First-principles data

Calculations on LuRu (Pm-3m) with DFT-LDA yield an atomic volume of 17 A^3/atom. In the lab, it shows a volume of 18.45 Å³/atom (diffraction).
Calculations on zinc-blende cadmium selenide (biaxial ε<sub>∥</sub> = -3%, (110) plane) with r²SCAN yield an atomic volume of 28 A^3/atom. In experiments on unstrained CdSe (P63mc), the volume is 28.05 Å³/atom (diffraction).
With r²SCAN, we obtain for fluorite-type PtIn<sub>2</sub> (biaxial ε<sub>∥</sub> = -1.2%, (111) plane) a density of states within about 0.2 eV of the Fermi energy of 0.361 states/eV per atom, a Fermi velocity averaged over the Fermi surface of 11.89 10⁵ m/s, a strain energy per atom of 3.073 meV per atom and an average in-plane normal stress (+ tensile, − compressive) of -1.726 GPa.
Calculations on CaF2-type nickel disilicide (biaxial ε<sub>∥</sub> = +1.5%, (110) plane) with GFN1-xTB (tight binding) yield an atomic volume of 15 A^3/atom. In experiments on unstrained NiSi2 (Fm-3m), the volume is 13.17 Å³/atom (diffraction).
Calculations on CaLaAu<sub>2</sub>As<sub>2</sub> (P-3m1) with r2SCAN-L yield a density of states within about 0.2 eV of the Fermi energy of 0.418 states/eV per atom.
Calculations on Ca<sub>2</sub>Mg<sub>2</sub>Au<sub>4</sub>AlGa (C222) (biaxial ε<sub>∥</sub> = -4.5%, (010) plane) with HSE yield a computed band gap of 0.0 eV.
With HSE, we obtain for TiV2MoO6 (R3) (+1.2% biaxial strain in the (11-20) plane) (remark: doubtful) a magnetic moment per atom of 0.2 μB/atom.
Calculations on CdHgO2 (P4/mmm) with HSE yield an atomic volume of 14 A^3/atom. Experiment gives CdHgO2 (C2/m) a volume of 15.04 Å³/atom (diffraction).